Simulation summary

Experiment gives AgZnPS4 (Pna21) a volume of 20.59 Å³/atom (diffraction). Calculations on AgZnPS4 (I-4) with PET-OMat-S+D3(BJ) (machine-learned potential) yield a volume per atom of 21 Å^3/atom.

With r2SCAN+rVV10, we obtain for VCrRh10 (Cm) a computed energy band gap of 0.0 eV.

With MS0, we obtain for a neutral Ca-on-In antisite in Ca5InSi2 (Fmmm) (32-atom cell, from the pure elements) (remark: doubtful: it includes the strain energy of another functional's geometry) a defect formation energy of 2.5 eV.

With r2SCAN+rVV10, we obtain for the sodium platinum selenide Na2PtSe2 (Cmc21) a volume per atom of 22 Å^3/atom.

With DFT-r2SCAN, we obtain for intermetallic LaPt4Pd (P6/mmm) a bulk modulus B of 184 GPa.

Calculations on a substitutional Mn impurity at the Cu site (MnCu) in θ-Al2Cu (12.5% Mn doping) with DFT-HSE06 yield an average DOS within approximately ±0.4 eV of the Fermi level of 0.298 states/eV per atom, a spin polarization near E_F of 2.34 %, a net magnetic moment of the simulation cell (spin only) of 3.58 Bohr magnetons and a largest on-site spin moment of 3.743 Bohr magnetons.

With DFT-HSE06, we obtain for a neutral interstitial H atom (H_i) in intermetallic Ba5InAl5 (P-6m2) (33-atom host supercell, chemical potentials taken from the elemental phases) (remark: doubtful: it includes the strain energy of another functional's geometry) a defect formation energy of -0.5 eV.

Calculations on Sc3SnCN (P-3m1) with DFT-HSE06 yield an average DOS within approximately ±0.4 eV of the Fermi level of 0.289 states/eV per atom.

Calculations on MgPdAg6 (Fmmm) with DFT-r2SCAN (remark: doubtful: the k-mesh, or the interpolation on it, may be too coarse) yield a lattice parameter a of 5.731 Å, a cell parameter along the b axis of 5.733 Å, a c-axis lattice parameter of 16.51 Å and an average distance from each atom to its closest neighbor of 2.865 Å.

Calculations on a (10-10) slab of scandium monosulphide (ScS) (P63/mmc) (film 6.1 angstroms in thickness) with HISS yield a WF of 3.5 eV.

With r2SCAN+rVV10, we obtain for a substitutional Fe impurity at the Ta site (FeTa) in tantalum disilicide (TaSi2) (P3212) (1-in-9 replacement) an average DOS within approximately ±0.4 eV of the Fermi level of 0.288 states/eV per atom.

With r2SCAN+rVV10, we obtain for a 2D sheet of copper chromium selenide Cu2CrSe4 (P-42m) (1-layer) a cleaving energy of 0.3 J m⁻².

With HISS+SOC, we obtain for the (100) surface of Sc3Pt2Al (Immm) (3.5 Å film) a computed energy band gap of 0.0 eV.

With PBEsol+DMFT, we obtain for intermetallic FePtPdNi(100) (I-4m2) (film 3.8 angstroms in thickness) a largest paramagnetic-state d-shell local moment at long times of 2.944 Bohr magnetons and a largest instantaneous d-shell moment m_inst of 3.058 Bohr magnetons.

With DFT-r2SCAN, we obtain for the (10-10) surface of Ti2NbRu6Al3 (P-3m1) (7.4 Å film) a WF of 4.1 eV.

With HISS, we obtain for Sr2Bi2O2S3(010) (C2/m) (film 5.9 angstroms in thickness) (remark: doubtful) a computed energy band gap of 0.5 eV.